Calculated properties

tetragonal potassium hexachlorostannate (space group No. 128), biaxial ε_∥ = +3.6%, (001) plane by PET-OMAD-S (machine-learned potential) → volume 28.6 Å³/atom; vs experiment: unstrained K2SnCl6 (P4/mnc): volume = 27.61 Å³/atom (diffraction)